How well do first-principles methods describe 2H-SnS2 (P-3m1)?

Highest zone-center phonon (calculated without LO-TO splitting): calculated: vdW-DF2 294 cm⁻¹; PBEsol+D3 338.3 cm⁻¹; rev-vdW-DF2 328.4 cm⁻¹; BEEF-vdW 328 cm⁻¹; GGA-PBE 335 cm⁻¹; revPBE+D3(BJ) 337.7 cm⁻¹; PET-MAD, harmonic, on a structure that the potential relaxed and DFT didn't 356 cm⁻¹; PET-OMat, harmonic, on a structure that the potential relaxed and DFT didn't 341 cm⁻¹; vdW-DF-cx 328.3 cm⁻¹; r2SCANh 350 cm⁻¹; DFT-LDA 337 cm⁻¹; GGA-PBEsol 339 cm⁻¹; PBE0 356 cm⁻¹; r²SCAN 345 cm⁻¹ | measured: 339 cm⁻¹ (single crystal, room-temperature far-infrared reflectivity)
Band gap: calculated: G0W0@HSE06, on the r2SCAN+rVV10 structure 2.78 eV; MGGAC 2.29 eV; GW (G0W0@LDA) 2.11 eV; HSE 2.11 eV; DFT-LDA 1.03 eV; PBE0 2.82 eV; PBE0@PBE 2.75 eV; revPBE 1.26 eV; GGA-PBEsol 1.13 eV; evGW0@r2SCAN 2.60 eV; r²SCAN 1.54 eV; TASK, on the r2SCAN+rVV10 structure 2.20 eV; GW (G0W0@r2SCAN) 2.58 eV; optB86b-vdW 1.20 eV | measured: 2.2 eV (CdI2 type, berndtite); 2.3 eV (hexagonal); 2.22 eV (hexagonal, 300 K)